Relaxed structures from a DFT study of Pt on Nb's site in Nb2O5 (C2/c)

They can include metastable forms and reference structures, such as a clean host or a free molecule. Learned potentials proposed many of the starting structures, and made any amorphous part.

A periodic cell (Nb19O50Pt, charge -1), relaxed in r2SCAN with forces of up to 0.24 eV/Å left:
70
Lattice="6.3972 -7.3394 0.0298 -7.8231 -2.4465 5.3619 -4.9713 -7.3394 -5.4214" pbc="T T T"
Nb -0.602 -13.54 -4.079
Nb -3.537 -11.11 -4.054
O -5.253 -6.86 -4.103
Pt -3.443 -6.104 -3.877
O -1.702 -15.06 -3.424
O -1.764 -10.14 -3.394
O 2.14 -11.937 -2.889
O -4.284 -9.532 -2.89
O -7.094 -10.069 -2.562
O -0.689 -12.518 -2.546
O -0.729 -7.592 -2.516
O -3.249 -11.911 -2.011
O 3.15 -9.41 -2.002
O -3.241 -6.954 -2.032
O -6.058 -12.652 -1.387
Nb -1.496 -11.041 -1.4
O 0.318 -10.274 -1.378
Nb -7.82 -8.519 -1.397
Nb -4.255 -8.548 -1.37
O -6.03 -7.797 -1.388
Nb -4.336 -13.565 -1.272
Nb 2.099 -10.95 -1.341
Nb -1.403 -6.052 -1.327
Nb 2.163 -6.065 -1.334
O 0.372 -5.327 -1.34
O -2.405 -14.311 -0.699
O -8.862 -11.862 -0.72
O -2.447 -9.428 -0.705
O 3.96 -6.971 -0.677
O -2.456 -4.531 -0.716
O -4.968 -14.979 -0.214
O -4.985 -10.057 -0.201
O 1.43 -7.624 -0.201
O -4.988 -5.166 -0.206
O 1.418 -2.724 -0.14
O -7.809 -14.393 0.133
O -7.797 -9.496 0.139
O -1.429 -11.95 0.196
O -1.422 -7.059 0.179
O -1.426 -2.161 0.175
O -10.345 -10.126 0.617
O -3.952 -2.813 0.634
O -3.958 -12.594 0.693
O -3.941 -7.682 0.667
O 2.464 -5.263 0.689
O -6.791 -11.75 1.306
Nb -5.008 -11.065 1.325
Nb -8.609 -11.013 1.306
O -0.349 -9.315 1.341
Nb -2.146 -8.625 1.339
O -6.747 -6.893 1.333
Nb -8.521 -6.144 1.292
Nb -4.97 -6.142 1.335
O -0.374 -4.451 1.311
Nb -2.15 -3.71 1.329
Nb 1.439 -8.568 1.363
O -3.171 -10.15 1.987
O -9.523 -7.704 1.951
O -3.171 -5.246 1.992
O -5.678 -9.505 2.495
O 0.726 -7.07 2.5
O -5.684 -4.623 2.527
O -8.532 -5.18 2.849
O -2.137 -7.601 2.852
O -4.651 -6.979 3.363
O -4.645 -2.097 3.356
Nb -2.865 -10.984 4.02
O -1.091 -10.231 4.002
Nb -2.855 -6.047 4.035
Nb -5.709 -3.599 4.059

A periodic cell (Nb19O50Pt, charge +1, atomic moments summing to 1.8 μB), relaxed in r2SCAN with forces of up to 0.18 eV/Å left:
70
Lattice="6.3972 -7.3394 0.0298 -7.8231 -2.4465 5.3619 -4.9713 -7.3394 -5.4214" pbc="T T T"
Nb -3.531 -11.065 -4.109
O -5.251 -6.898 -4.068
Nb -0.634 -13.533 -4.047
Pt -3.468 -6.122 -3.89
O -1.725 -15.041 -3.402
O -1.756 -10.145 -3.391
O 2.128 -11.957 -2.896
O -4.274 -9.519 -2.911
O -0.711 -12.495 -2.531
O -7.112 -10.068 -2.545
O -0.737 -7.601 -2.509
O -3.252 -6.938 -2.097
O -3.246 -11.863 -2.045
O 3.161 -9.428 -2.004
Nb -4.217 -13.356 -1.384
Nb -1.4 -10.948 -1.388
Nb -4.275 -8.563 -1.376
Nb -7.824 -8.538 -1.395
O -6.047 -7.793 -1.388
O -6.035 -12.725 -1.344
Nb 2.155 -10.963 -1.329
O 0.369 -10.231 -1.344
Nb -1.371 -6.058 -1.33
Nb 2.176 -6.073 -1.333
O 0.384 -5.321 -1.33
O -2.513 -14.345 -0.682
O -8.868 -11.871 -0.71
O -2.453 -9.414 -0.733
O 3.954 -6.981 -0.66
O -2.448 -4.536 -0.712
O -4.985 -10.081 -0.227
O 1.418 -7.6 -0.168
O -4.978 -5.173 -0.225
O 1.405 -2.723 -0.203
O -4.975 -15.036 -0.11
O -7.775 -14.432 0.145
O -7.825 -9.501 0.148
O -1.469 -11.959 0.151
O -1.43 -7.063 0.174
O -1.421 -2.171 0.176
O -3.943 -7.691 0.645
O -3.947 -2.812 0.643
O -3.994 -12.637 0.676
O -10.389 -10.14 0.65
O 2.486 -5.243 0.7
O -6.784 -11.752 1.324
Nb -4.998 -11.056 1.328
Nb -8.581 -11.023 1.31
O -0.357 -9.322 1.333
Nb -2.151 -8.615 1.347
O -6.753 -6.881 1.306
Nb -8.52 -6.137 1.288
Nb -4.962 -6.15 1.318
O -0.356 -4.447 1.347
Nb -2.135 -3.72 1.34
Nb 1.429 -8.598 1.354
O -9.543 -7.721 1.948
O -3.182 -10.153 1.977
O -3.164 -5.25 1.996
O -5.687 -9.516 2.498
O -5.688 -4.618 2.492
O 0.701 -7.089 2.559
O -8.537 -5.171 2.834
O -2.14 -7.606 2.863
O -4.646 -6.98 3.362
O -4.662 -2.085 3.371
Nb -2.854 -10.978 4.033
O -1.087 -10.212 4.008
Nb -5.712 -3.609 4.019
Nb -2.864 -6.069 4.05

A periodic cell (Nb19O50Pt, charge +3, atomic moments summing to 1.8 μB), relaxed in r2SCAN with forces of up to 0.31 eV/Å left:
70
Lattice="6.3972 -7.3394 0.0298 -7.8231 -2.4465 5.3619 -4.9713 -7.3394 -5.4214" pbc="T T T"
Nb -0.678 -13.504 -4.066
Nb -3.542 -11.051 -4.096
O -5.226 -6.85 -4.022
Pt -3.467 -6.126 -3.871
O -1.73 -15.029 -3.388
O -1.752 -10.141 -3.384
O 2.141 -11.966 -2.917
O -4.272 -9.518 -2.906
O -0.677 -12.487 -2.546
O -7.126 -10.065 -2.545
O -0.743 -7.593 -2.521
O -3.217 -11.867 -2.056
O -3.248 -6.943 -2.087
O 3.168 -9.443 -1.998
Nb -4.227 -13.345 -1.397
O -6.04 -12.71 -1.357
Nb -1.405 -10.921 -1.38
Nb -4.291 -8.575 -1.362
Nb -7.836 -8.534 -1.402
O -6.063 -7.804 -1.366
Nb 2.173 -6.076 -1.352
Nb 2.16 -10.953 -1.301
O 0.375 -10.231 -1.346
Nb -1.356 -6.071 -1.314
O 0.392 -5.314 -1.328
O -2.536 -14.353 -0.686
O -8.881 -11.86 -0.696
O -2.456 -9.413 -0.727
O 3.951 -6.988 -0.662
O -2.442 -4.546 -0.72
O -4.992 -10.101 -0.232
O 1.419 -7.593 -0.17
O -4.971 -5.194 -0.245
O 1.42 -2.658 -0.167
O -5.004 -15.024 -0.109
O -7.763 -14.432 0.133
O -1.467 -11.96 0.15
O -7.916 -9.505 0.165
O -1.416 -7.07 0.196
O -1.418 -2.172 0.187
O -3.937 -7.71 0.639
O -3.947 -2.815 0.627
O -3.998 -12.657 0.672
O -10.412 -10.058 0.675
O 2.503 -5.228 0.701
Nb -8.511 -11.071 1.324
Nb -4.962 -11.051 1.34
O -0.354 -9.347 1.335
Nb 1.414 -8.594 1.348
O -6.757 -6.904 1.294
Nb -4.955 -6.173 1.299
Nb -8.498 -6.117 1.268
O -0.349 -4.449 1.346
Nb -2.133 -3.721 1.338
O -6.758 -11.784 1.355
Nb -2.133 -8.609 1.355
O -9.578 -7.737 1.94
O -3.179 -10.163 1.977
O -3.18 -5.247 1.991
O -5.717 -4.623 2.445
O -5.694 -9.522 2.483
O 0.698 -7.09 2.553
O -8.539 -5.178 2.828
O -2.139 -7.606 2.871
O -4.647 -6.976 3.353
O -4.666 -2.093 3.357
Nb -2.844 -10.982 4.04
O -1.08 -10.215 4.037
Nb -2.863 -6.063 4.036
Nb -5.701 -3.633 3.963

A periodic cell (Nb19O50Pt, charge -3), relaxed in r2SCAN with forces of up to 0.29 eV/Å left:
70
Lattice="6.3972 -7.3394 0.0298 -7.8231 -2.4465 5.3619 -4.9713 -7.3394 -5.4214" pbc="T T T"
Nb -0.626 -13.545 -4.084
O -5.468 -7.092 -4.08
Nb -3.556 -11.122 -4.039
Pt -3.471 -6.156 -3.905
O -1.777 -15.065 -3.382
O -1.761 -10.159 -3.408
O 2.14 -11.921 -2.912
O -4.286 -9.543 -2.884
O -0.668 -12.546 -2.488
O -7.1 -10.066 -2.548
O -0.721 -7.61 -2.507
O -3.243 -11.914 -2.016
O 3.155 -9.415 -2.001
O -3.242 -6.964 -2.029
O -6.053 -12.655 -1.376
Nb -1.47 -11.078 -1.4
Nb 2.09 -10.978 -1.361
O 0.323 -10.252 -1.4
Nb -7.811 -8.519 -1.394
Nb -4.229 -8.539 -1.374
Nb -1.391 -6.035 -1.355
Nb -4.338 -13.594 -1.257
O -6.029 -7.814 -1.347
Nb 2.162 -6.076 -1.329
O 0.389 -5.325 -1.286
O -2.409 -14.312 -0.677
O -8.858 -11.898 -0.733
O -2.454 -9.435 -0.71
O 3.935 -6.977 -0.694
O -2.452 -4.531 -0.701
O -4.966 -15.004 -0.235
O -4.975 -10.057 -0.188
O 1.419 -7.637 -0.197
O -4.972 -5.167 -0.207
O 1.4 -2.735 -0.134
O -7.796 -14.418 0.138
O -7.8 -9.511 0.139
O -1.373 -11.904 0.215
O -1.425 -7.072 0.166
O -1.437 -2.191 0.17
O -10.314 -10.181 0.6
O -3.951 -12.605 0.698
O -3.943 -7.686 0.674
O 2.427 -5.266 0.68
O -3.959 -2.819 0.654
O -6.782 -11.758 1.293
Nb -5.01 -11.067 1.339
Nb -8.618 -11.028 1.307
Nb -2.138 -8.622 1.313
O -6.728 -6.882 1.317
Nb -8.538 -6.14 1.312
Nb -4.98 -6.144 1.348
O -0.391 -4.457 1.339
Nb -2.165 -3.706 1.328
O -0.355 -9.328 1.362
Nb 1.441 -8.577 1.372
O -3.18 -10.133 1.995
O -3.158 -5.25 2.001
O -9.357 -7.656 2.075
O -5.71 -9.517 2.493
O 0.694 -7.072 2.503
O -5.672 -4.634 2.542
O -2.134 -7.607 2.845
O -8.519 -5.121 2.858
O -4.644 -6.991 3.362
O -4.654 -2.105 3.374
Nb -2.854 -10.983 4.026
O -1.086 -10.222 4.023
Nb -2.836 -6.069 4.033
Nb -5.707 -3.603 4.091

A periodic cell (Nb19O50Pt, charge -2, atomic moments summing to 1 μB), relaxed in r2SCAN with forces of up to 0.14 eV/Å left:
70
Lattice="6.3972 -7.3394 0.0298 -7.8231 -2.4465 5.3619 -4.9713 -7.3394 -5.4214" pbc="T T T"
Nb -0.608 -13.548 -4.068
O -5.297 -6.899 -4.099
Nb -3.541 -11.127 -4.04
Pt -3.467 -6.117 -3.871
O -1.715 -15.066 -3.405
O -1.762 -10.168 -3.395
O 2.077 -11.824 -2.918
O -4.275 -9.532 -2.888
O -0.689 -12.533 -2.517
O -7.096 -10.075 -2.547
O -0.734 -7.601 -2.513
O -3.245 -11.913 -2.007
O 3.156 -9.402 -1.992
O -3.259 -6.948 -2.016
O -6.047 -12.661 -1.385
Nb -1.491 -11.058 -1.387
O 0.299 -10.261 -1.361
Nb -4.25 -8.551 -1.365
Nb -7.817 -8.53 -1.389
O -6.035 -7.806 -1.371
Nb -4.334 -13.585 -1.261
Nb 2.084 -10.964 -1.334
Nb -1.412 -6.064 -1.341
Nb 2.159 -6.074 -1.325
O 0.37 -5.343 -1.33
O -8.836 -11.896 -0.752
O -2.408 -14.318 -0.688
O -2.454 -9.432 -0.706
O 3.957 -6.979 -0.67
O -2.453 -4.53 -0.707
O -4.97 -14.99 -0.227
O -4.976 -10.06 -0.185
O 1.43 -7.632 -0.196
O -4.982 -5.17 -0.2
O 1.422 -2.757 -0.139
O -7.813 -14.407 0.147
O -7.802 -9.509 0.146
O -1.416 -11.953 0.212
O -1.417 -7.067 0.176
O -1.422 -2.169 0.187
O -10.308 -10.226 0.588
O -3.952 -12.606 0.692
O -3.938 -7.683 0.675
O 2.452 -5.279 0.691
O -3.946 -2.801 0.684
O -6.785 -11.752 1.289
Nb -5.015 -11.079 1.34
Nb -8.628 -11.034 1.302
O -0.353 -9.325 1.347
Nb -2.149 -8.632 1.33
O -6.748 -6.901 1.332
Nb -8.534 -6.155 1.304
O -0.381 -4.453 1.328
Nb -2.159 -3.716 1.335
Nb 1.436 -8.576 1.371
Nb -4.981 -6.141 1.353
O -3.163 -10.153 1.992
O -9.515 -7.7 1.973
O -3.156 -5.263 1.993
O -5.684 -9.515 2.501
O 0.724 -7.071 2.5
O -5.669 -4.649 2.539
O -2.129 -7.614 2.852
O -8.533 -5.187 2.861
O -4.646 -6.998 3.367
O -4.651 -2.1 3.369
Nb -2.869 -10.995 4.028
O -1.09 -10.257 4.009
Nb -2.835 -6.072 4.038
Nb -5.698 -3.607 4.09

A periodic cell (Nb19O50Pt, atomic moments summing to 0.9 μB), relaxed in r2SCAN with forces of up to 0.26 eV/Å left:
70
Lattice="6.3972 -7.3394 0.0298 -7.8231 -2.4465 5.3619 -4.9713 -7.3394 -5.4214" pbc="T T T"
Nb -0.618 -13.544 -4.058
Nb -3.533 -11.086 -4.083
O -5.264 -6.863 -4.098
Pt -3.45 -6.102 -3.892
O -1.719 -15.056 -3.408
O -1.762 -10.149 -3.388
O 2.139 -11.943 -2.898
O -4.279 -9.529 -2.901
O -0.704 -12.502 -2.533
O -7.104 -10.073 -2.549
O -0.731 -7.599 -2.512
O -3.24 -6.944 -2.076
O -3.252 -11.897 -2.013
O 3.154 -9.419 -2
Nb -1.428 -10.985 -1.392
O 0.351 -10.245 -1.352
Nb -7.819 -8.532 -1.393
Nb -4.261 -8.546 -1.383
O -6.038 -7.793 -1.392
Nb -4.256 -13.436 -1.345
O -6.04 -12.711 -1.346
Nb 2.137 -10.96 -1.336
Nb -1.389 -6.057 -1.334
Nb 2.166 -6.071 -1.332
O 0.376 -5.326 -1.336
O -2.469 -14.338 -0.69
O -8.864 -11.867 -0.715
O -2.451 -9.421 -0.724
O 3.954 -6.975 -0.666
O -2.453 -4.533 -0.714
O -4.987 -15.036 -0.192
O -4.984 -10.063 -0.216
O 1.422 -7.613 -0.182
O -4.982 -5.169 -0.216
O 1.413 -2.727 -0.172
O -7.807 -14.403 0.149
O -7.805 -9.502 0.146
O -1.444 -11.956 0.17
O -1.428 -7.061 0.173
O -1.425 -2.167 0.177
O -10.362 -10.137 0.633
O -3.949 -2.815 0.64
O -3.972 -12.607 0.689
O -3.942 -7.685 0.654
O 2.47 -5.256 0.699
O -6.79 -11.749 1.315
Nb -5.004 -11.058 1.321
Nb -8.599 -11.017 1.306
O -0.354 -9.317 1.337
Nb -2.152 -8.618 1.343
O -6.749 -6.881 1.316
Nb -8.522 -6.134 1.294
Nb -4.967 -6.144 1.326
O -0.366 -4.45 1.336
Nb -2.14 -3.718 1.337
Nb 1.434 -8.591 1.355
O -9.523 -7.707 1.946
O -3.179 -10.148 1.984
O -3.165 -5.248 1.995
O -5.684 -9.51 2.499
O 0.712 -7.081 2.532
O -5.682 -4.62 2.515
O -8.535 -5.173 2.845
O -2.142 -7.603 2.858
O -4.65 -6.979 3.364
O -4.655 -2.088 3.363
Nb -2.862 -10.98 4.029
O -1.093 -10.229 4.001
Nb -2.869 -6.067 4.049
Nb -5.712 -3.597 4.044

A periodic cell (Nb19O50Pt, charge +2, atomic moments summing to 2.6 μB), relaxed in r2SCAN with forces of up to 0.23 eV/Å left:
70
Lattice="6.3972 -7.3394 0.0298 -7.8231 -2.4465 5.3619 -4.9713 -7.3394 -5.4214" pbc="T T T"
Nb -0.666 -13.514 -4.054
Nb -3.539 -11.059 -4.102
O -5.242 -6.87 -4.036
Pt -3.475 -6.122 -3.876
O -1.725 -15.035 -3.392
O -1.753 -10.138 -3.388
O 2.139 -11.961 -2.902
O -4.273 -9.514 -2.91
O -0.7 -12.485 -2.541
O -7.118 -10.07 -2.54
O -0.733 -7.601 -2.518
O -3.235 -11.859 -2.054
O -3.247 -6.943 -2.091
O 3.169 -9.436 -2
Nb -4.222 -13.345 -1.393
O -6.04 -12.718 -1.351
Nb -1.401 -10.934 -1.379
Nb -4.285 -8.574 -1.366
Nb -7.833 -8.537 -1.403
O -6.059 -7.802 -1.372
Nb 2.161 -10.959 -1.312
O 0.374 -10.232 -1.341
Nb -1.36 -6.066 -1.322
Nb 2.178 -6.075 -1.345
O 0.39 -5.317 -1.331
O -2.532 -14.354 -0.685
O -8.877 -11.861 -0.702
O -2.456 -9.413 -0.731
O 3.956 -6.982 -0.661
O -2.444 -4.543 -0.715
O -4.99 -10.093 -0.23
O 1.42 -7.595 -0.17
O -4.975 -5.186 -0.236
O 1.42 -2.67 -0.175
O -5.008 -15.039 -0.114
O -7.769 -14.431 0.139
O -1.469 -11.963 0.15
O -7.898 -9.509 0.159
O -1.42 -7.066 0.183
O -1.418 -2.169 0.184
O -3.938 -7.703 0.64
O -3.945 -2.813 0.635
O -3.994 -12.647 0.669
O -10.404 -10.079 0.671
O 2.491 -5.231 0.698
O -6.754 -11.783 1.345
Nb -8.513 -11.068 1.325
Nb -4.963 -11.054 1.335
O -0.354 -9.332 1.332
Nb 1.422 -8.592 1.348
O -6.759 -6.896 1.296
Nb -4.96 -6.169 1.302
Nb -8.512 -6.128 1.282
O -0.354 -4.444 1.342
Nb -2.138 -3.719 1.341
Nb -2.141 -8.61 1.352
O -9.569 -7.727 1.949
O -3.173 -10.158 1.977
O -3.175 -5.248 1.993
O -5.687 -9.521 2.489
O -5.712 -4.621 2.451
O 0.699 -7.087 2.556
O -8.535 -5.175 2.832
O -2.142 -7.606 2.867
O -4.651 -6.974 3.356
O -4.665 -2.09 3.36
Nb -2.847 -10.978 4.04
O -1.077 -10.216 4.027
Nb -2.866 -6.066 4.042
Nb -5.701 -3.631 3.966

A periodic cell (Nb47O120Pt, charge -1), relaxed in r2SCAN with forces of up to 0.13 eV/Å left:
168
Lattice="-12.7944 0 -0.0595 -3.5454 7.3394 -10.813 -3.5454 -7.3394 -10.813" pbc="T T T"
O -17.433 -0.368 -21.001
O -7.39 0.472 -20.308
O -10.242 -0.375 -19.634
O -12.781 0.27 -19.111
O -15.646 -0.278 -18.753
O -11.755 -2.091 -18.258
O -18.164 0.386 -18.288
Nb -9.96 -1.181 -17.6
Nb -6.396 -1.202 -17.581
O -8.171 -0.457 -17.59
Nb -12.764 1.239 -17.567
Nb -16.317 1.275 -17.588
O -14.551 1.998 -17.583
O -17.376 -2.08 -16.974
O -17.369 2.806 -16.965
O -10.973 0.354 -16.917
O -7.101 -2.732 -16.419
O -13.486 -0.291 -16.387
O -7.104 2.159 -16.418
O -9.947 -2.18 -16.069
O -16.349 0.276 -16.069
O -9.942 2.707 -16.04
O -12.469 -2.834 -15.563
O -6.076 -0.363 -15.544
O -12.467 2.093 -15.53
O -8.876 -4.458 -14.903
Nb -10.664 -3.722 -14.898
Nb -7.101 -3.727 -14.88
O -15.296 -2.012 -14.928
Nb -17.074 -1.279 -14.919
Nb -13.503 -1.32 -14.861
O -8.889 0.454 -14.876
Nb -10.684 1.178 -14.856
Nb -7.105 1.175 -14.882
O -15.285 2.899 -14.9
Nb -17.07 3.622 -14.919
Nb -13.502 3.649 -14.873
O -5.3 -2.817 -14.218
O -11.698 -0.376 -14.226
O -5.3 2.079 -14.211
O -11.681 4.524 -14.219
O -14.192 -4.635 -13.761
O -7.823 -2.184 -13.722
O -14.224 0.255 -13.727
O -7.818 2.726 -13.719
O -14.191 5.169 -13.696
O -17.054 -5.172 -13.393
O -10.647 -2.755 -13.358
O -17.071 -0.29 -13.388
O -17.066 4.603 -13.382
O -10.662 2.163 -13.328
O -6.782 -4.537 -12.849
O -13.183 -2.136 -12.846
O -6.804 0.35 -12.836
O -13.184 2.799 -12.842
O -6.788 5.25 -12.835
Nb -11.366 -6.078 -12.195
Nb -7.797 -6.07 -12.173
O -9.577 -5.348 -12.198
Nb -4.978 -3.616 -12.165
O -16.001 -2.893 -12.232
Nb -11.46 -1.241 -12.201
Nb -7.853 -1.191 -12.189
O -9.637 -0.506 -12.208
Nb -14.214 1.253 -12.205
Nb -4.998 1.252 -12.167
O -16.003 1.975 -12.214
Nb -11.394 3.724 -12.172
Nb -7.815 3.708 -12.182
O -9.599 4.434 -12.178
Nb -4.989 6.149 -12.167
Nb -14.225 6.215 -12.17
Nb -14.281 -3.805 -12.107
O -12.353 -4.536 -11.531
O -6.016 -2.089 -11.515
O -12.411 0.348 -11.53
O -6.01 2.802 -11.517
O -12.411 5.259 -11.522
O -14.909 -5.216 -11.058
O -8.528 -2.74 -11.017
O -14.927 -0.289 -11.041
O -8.531 2.155 -11.028
O -14.937 4.615 -11.049
O -8.52 7.062 -11.02
O -11.344 -7.054 -10.66
O -4.967 -4.611 -10.638
O -11.366 -2.172 -10.627
O -4.983 0.27 -10.633
O -11.378 2.724 -10.646
O -4.976 5.168 -10.63
O -7.482 -5.26 -10.151
O -13.894 -2.829 -10.152
O -13.9 2.075 -10.165
O -7.508 -0.373 -10.146
O -7.502 4.526 -10.14
Nb -5.581 -6.203 -9.486
O -10.289 -4.455 -9.474
Nb -12.06 -3.709 -9.502
Nb -8.491 -3.748 -9.492
O -3.912 -2.001 -9.465
Nb -14.914 -1.287 -9.515
Nb -5.7 -1.283 -9.479
O -10.306 0.448 -9.489
Nb -12.092 1.167 -9.499
Nb -8.52 1.171 -9.492
O -3.91 2.903 -9.464
Nb -14.913 3.623 -9.527
Nb -5.698 3.622 -9.47
O -10.317 5.384 -9.497
Nb -12.132 6.108 -9.497
Nb -8.525 6.078 -9.485
Pt -14.813 -6.126 -9.323
O -13.064 -5.28 -8.85
O -6.714 -2.822 -8.819
O -13.113 -0.375 -8.845
O -6.718 2.074 -8.827
O -13.119 4.526 -8.841
O -2.828 -4.607 -8.32
O -9.23 -2.187 -8.315
O -2.84 0.269 -8.299
O -9.239 2.725 -8.34
O -2.853 5.177 -8.307
O -12.095 2.158 -7.964
O -5.67 -5.178 -7.947
O -12.086 -2.744 -7.948
O -5.693 -0.288 -7.949
O -5.685 4.597 -7.932
O -14.607 -2.083 -7.469
O -14.616 2.809 -7.472
O -8.209 -4.556 -7.432
O -8.21 0.354 -7.449
Nb -6.397 -3.678 -6.779
Nb -2.837 -3.632 -6.768
O -4.619 -2.914 -6.772
Nb -12.796 -1.191 -6.798
Nb -9.215 -1.202 -6.788
O -11.011 -0.474 -6.796
Nb -6.407 1.252 -6.779
Nb -2.832 1.258 -6.768
O -4.62 1.979 -6.776
Nb -12.806 3.711 -6.812
Nb -9.233 3.7 -6.798
O -11.019 4.429 -6.8
O -13.828 0.355 -6.152
O -7.424 -2.112 -6.124
O -7.428 2.797 -6.137
O -9.947 2.151 -5.653
O -9.957 -2.722 -5.604
O -3.561 -0.282 -5.601
O -12.8 -2.17 -5.258
O -12.808 2.721 -5.277
O -6.394 0.267 -5.246
O -2.531 -2.818 -4.737
O -8.914 -0.364 -4.739
O -2.529 2.075 -4.719
O -5.334 -1.994 -4.073
Nb -7.131 -1.27 -4.079
Nb -3.556 -1.266 -4.068
O -11.732 0.449 -4.112
Nb -13.516 1.175 -4.108
Nb -9.952 1.197 -4.093
O -1.746 -0.369 -3.4
O -8.125 2.07 -3.438
O -4.254 0.27 -2.894
O -7.096 -0.29 -2.544
O -9.619 0.365 -2.054
O -12.464 -0.443 -1.443
O -2.446 0.359 -0.694

A periodic cell (Nb47O120Pt, charge +1, atomic moments summing to 1.8 μB), relaxed in r2SCAN:
168
Lattice="-12.7944 0 -0.0595 -3.5454 7.3394 -10.813 -3.5454 -7.3394 -10.813" pbc="T T T"
O -17.476 -0.365 -20.956
O -7.366 0.426 -20.265
O -10.234 -0.37 -19.638
O -12.759 0.303 -19.147
O -15.656 -0.277 -18.75
O -11.753 -2.078 -18.257
O -18.17 0.404 -18.347
Nb -9.956 -1.185 -17.589
Nb -6.402 -1.227 -17.565
O -8.164 -0.457 -17.586
Nb -16.285 1.288 -17.592
Nb -12.736 1.277 -17.612
O -14.533 2.028 -17.608
O -17.367 -2.07 -16.98
O -17.365 2.803 -16.98
O -10.975 0.367 -16.932
O -13.508 -0.263 -16.474
O -7.099 -2.736 -16.42
O -7.097 2.165 -16.432
O -9.939 -2.165 -16.053
O -16.336 0.286 -16.079
O -9.932 2.731 -16.055
O -12.461 -2.788 -15.562
O -6.06 -0.352 -15.555
O -12.458 2.101 -15.552
O -8.876 -4.43 -14.879
Nb -10.668 -3.706 -14.889
Nb -7.088 -3.729 -14.87
O -15.268 -1.98 -14.919
Nb -17.062 -1.268 -14.921
Nb -13.49 -1.238 -14.94
O -8.876 0.469 -14.881
Nb -10.659 1.211 -14.879
Nb -7.088 1.188 -14.892
O -15.273 2.905 -14.918
Nb -17.055 3.631 -14.925
Nb -13.49 3.645 -14.897
O -5.277 -2.813 -14.214
O -11.678 -0.355 -14.229
O -5.288 2.089 -14.217
O -11.683 4.54 -14.226
O -14.196 0.295 -13.765
O -14.216 -4.635 -13.698
O -7.795 -2.165 -13.725
O -7.806 2.728 -13.724
O -14.207 5.175 -13.721
O -17.046 -5.18 -13.392
O -10.664 -2.711 -13.356
O -17.049 -0.28 -13.391
O -17.053 4.614 -13.392
O -10.655 2.18 -13.341
O -13.188 -2.062 -12.889
O -13.175 2.816 -12.854
O -6.771 -4.533 -12.841
O -6.769 0.359 -12.843
O -6.78 5.251 -12.841
Nb -11.364 -6.102 -12.195
Nb -7.798 -6.076 -12.17
O -9.589 -5.347 -12.185
Nb -4.963 -3.65 -12.161
Nb -14.14 -3.56 -12.225
O -15.966 -2.947 -12.186
Nb -7.767 -1.191 -12.185
Nb -11.33 -1.138 -12.217
O -9.562 -0.441 -12.172
Nb -14.196 1.268 -12.221
Nb -4.975 1.271 -12.169
O -15.98 1.989 -12.221
Nb -11.386 3.736 -12.176
Nb -7.806 3.708 -12.186
O -9.592 4.439 -12.179
Nb -14.233 6.177 -12.187
Nb -4.986 6.151 -12.164
O -12.382 0.369 -11.556
O -12.453 -4.562 -11.523
O -5.986 -2.102 -11.514
O -5.999 2.807 -11.516
O -12.414 5.275 -11.51
O -14.899 -0.295 -11.066
O -14.933 4.608 -11.051
O -8.515 -2.723 -11.032
O -8.518 2.168 -11.021
O -8.521 7.066 -11.021
O -14.914 -5.266 -10.944
O -11.403 -2.175 -10.691
O -11.373 2.734 -10.653
O -11.371 -7.05 -10.645
O -4.907 -4.656 -10.636
O -4.963 0.279 -10.637
O -4.968 5.169 -10.629
O -13.922 -2.857 -10.171
O -13.89 2.072 -10.174
O -7.451 -5.243 -10.144
O -7.48 -0.36 -10.141
O -7.494 4.533 -10.14
Nb -5.599 -6.198 -9.463
O -10.286 -4.428 -9.505
Nb -12.056 -3.688 -9.521
Nb -8.48 -3.722 -9.505
O -3.899 -1.988 -9.463
Nb -14.914 -1.262 -9.52
Nb -5.683 -1.25 -9.463
O -10.297 0.454 -9.499
Nb -12.079 1.179 -9.498
Nb -8.508 1.181 -9.488
O -3.904 2.901 -9.456
Nb -14.908 3.611 -9.526
Nb -5.69 3.628 -9.466
O -10.31 5.383 -9.48
Nb -12.112 6.088 -9.484
Nb -8.512 6.076 -9.488
Pt -14.831 -6.127 -9.332
O -13.079 -5.281 -8.856
O -13.103 -0.373 -8.861
O -6.702 -2.802 -8.821
O -6.712 2.084 -8.816
O -13.115 4.522 -8.846
O -2.85 -4.618 -8.324
O -9.223 -2.168 -8.333
O -2.833 0.279 -8.308
O -9.235 2.723 -8.324
O -2.841 5.169 -8.298
O -12.081 -2.731 -7.973
O -12.085 2.16 -7.962
O -5.669 -5.173 -7.945
O -5.675 -0.277 -7.925
O -5.686 4.607 -7.927
O -14.6 -2.086 -7.482
O -14.608 2.809 -7.474
O -8.189 -4.516 -7.448
O -8.2 0.363 -7.443
Nb -6.389 -3.631 -6.784
Nb -2.824 -3.618 -6.76
O -4.603 -2.896 -6.781
Nb -12.791 -1.176 -6.808
Nb -9.219 -1.19 -6.801
O -11.008 -0.46 -6.809
Nb -6.406 1.268 -6.767
Nb -2.833 1.266 -6.77
O -4.617 1.989 -6.766
Nb -12.799 3.711 -6.808
Nb -9.23 3.711 -6.792
O -11.016 4.438 -6.8
O -13.824 0.36 -6.161
O -7.416 -2.086 -6.117
O -7.428 2.814 -6.115
O -9.944 -2.712 -5.619
O -3.554 -0.277 -5.602
O -9.952 2.188 -5.608
O -12.793 -2.169 -5.277
O -12.806 2.728 -5.272
O -6.397 0.285 -5.231
O -2.526 -2.815 -4.754
O -8.916 -0.35 -4.74
O -2.526 2.079 -4.72
O -5.33 -1.985 -4.068
Nb -7.116 -1.267 -4.082
Nb -3.542 -1.259 -4.069
O -11.726 0.452 -4.114
Nb -13.509 1.174 -4.114
Nb -9.941 1.181 -4.087
O -1.743 -0.368 -3.406
O -8.142 2.097 -3.415
O -4.254 0.279 -2.895
O -7.116 -0.282 -2.534
O -9.643 0.366 -2.034
O -12.461 -0.431 -1.42
O -2.447 0.358 -0.689
